DFT results

| crystal | symmetry | case | theory | remark | result | experiment |
|---|---|---|---|---|---|---|
| gamma-CuI | No. 216 | gap: HSE06, wavelength: 589, thickness: 500 | an independent-particle absorption spectrum (r2SCAN+rVV10, shifted to HSE06's gap) | - | computed absorption onset relative to the band gap 0.03 eV; index of refraction at 589 nm 2.42; optical birefringence at 589 nm 0.000 | refractive index = 2.345 (marshite, at 589 nm) |
| O6PbTi2 | No. 60 | - | HSEsol | - | formation energy from the elements -2.46 eV atom⁻¹ | - |
| Mn3Rb2Te4 | No. 72 | compare: mixture | DFT (PBEsol) | - | V0 (PBEsol) 30.54 Å3/atom; formation energy calculated with the PBEsol functional -0.454 eV atom⁻¹; largest magnetic moment on any atom in GGA-PBEsol 3.88 Bohr magnetons | - |
| Magnéli phase O15V8 | - | - | r2SCAN+U | - | magnetic moment 0.43 μB per atom | - |
| BaTbCuO2(BO3) | P4bm | - | Boltzmann equation in r2SCAN+U | without scattering by spins | lattice thermal conductivity anisotropy κ_max/κ_min at room temperature (r2SCAN+U, BTE) 2.32; minimum over directions of the lattice thermal conductivity κl at room temperature from Boltzmann transport using r2SCAN with a Hubbard U correction 1.86 W/m-K; isotropically averaged lattice contribution to the thermal conductivity at room temperature (DFT+U, r2SCAN functional) 3.51 W/m-K | - |
| SbSnTi6 | No. 200 | wavelength: 633, thickness: 10 | DFT (PBEsol) | - | CIE b* -1; chroma C* 8; planar-surface αs 40 %; light transmittance τv of a layer of thickness 10 nm under daylight illumination 32 %; spectral bandwidth of optical hyperbolicity 0.00 eV; absolute reflectance anisotropy between polarizations at 633 nm 0 points | - |
| Bi3TeTm4 | No. 65 | - | r2SCAN+rVV10 | - | formation energy from the elements -1.17 eV atom⁻¹ | - |
| ordered GaSe0.75S0.25 | No. 186 | temperature: 900, carriers: electrons, doping: 19 | r2SCAN meta-GGA | - | AMSET n-type PF_best/PF_worst at 900 K and the optimal doping for the best axis 6.3; maximum figure of merit zT under electron doping at 900 K using an assumed lattice thermal conductivity 1.32; electron deformation potential 3.6 eV; electronic dielectric constant supplied to AMSET 6.6 | - |
| AgBiBr6Cs2 double perovskite | - | - | r2SCAN+rVV10 | - | magnetic moment 0.00 μB per atom | - |
| Ag3Au2Sn | No. 155 | (01-12) face | r2SCAN meta-GGA | - | E_surf 0.76 J m⁻² | - |
| Mn5Ge3 | P63/mcm | - | r2SCAN meta-GGA | - | modulus of rigidity 62 GPa; elastic modulus (E) 155 GPa | - |
| Cu3Fe2MgO8 | No. 12 | - | r2SCANh | - | formation energy from the elements -1.41 eV atom⁻¹ | - |
| C2CaHgO6 | No. 148 | - | HSE06 hybrid DFT | - | computed direct band gap 4.63 eV; computed Eg^SOC 3.77 eV | - |
| AgAlO2 | Pna21 | - | HSE06 hybrid DFT | without LO-TO splitting | highest optical phonon frequency at Γ 866 cm-1 | AgAlO2 (3-layer polytype, R-3m): highest zone-centre phonon = 711 cm⁻¹ (powder, Raman) |
| ZnAl2Se4 | I-4 | temperature: 300, grain: 20, mass of: Zn, mass: 112.4 | Boltzmann equation in r2SCAN, with Zn's mass set to 112.4 | - | κl,avg (300 K, BTE, r2SCAN, mass of one element modified) 7.60 W/m-K; largest principal value of the r2SCAN BTE lattice thermal conductivity tensor at room temperature with the mass of one element artificially altered 8.21 W/m-K; κ_lat along the lowest-conductivity axis (T = 300 K, BTE, r²SCAN, mass of one atomic species changed) 7.30 W/m-K; lattice thermal conductivity anisotropy κ_max/κ_min at room temperature with one element's mass changed (BTE, r2SCAN) 1.12; mean phonon thermal conductivity of the isotopically pure crystal at room temperature from the Boltzmann transport equation in r2SCAN, with the mass of one element altered 7.92 W/m-K; mean phonon Γ/ω at room temperature (r2SCAN BTE, atomic mass of one species altered) 0.80 % | - |
| S4SiSr2 | No. 4 | - | r2SCANh | - | electronic dielectric constant 4.21; lowest zone-center optical phonon frequency 54 cm-1; maximum phonon frequency ω_max at Γ (with NAC) 579 cm-1 | - |